DFT results

Fe3 Ga2 Mn1 (space group C2/c) was studied in r2SCAN, where its average volume per atom equals 12.6 A^3/atom.

Within r²SCAN+rVV10, wurtzite beryllium oxide (space group P63mc) is found to have an average volume per atom of 6.8 A^3/atom. Measurements on BeO (P63mc) find a volume of 6.90 Å³/atom (diffraction).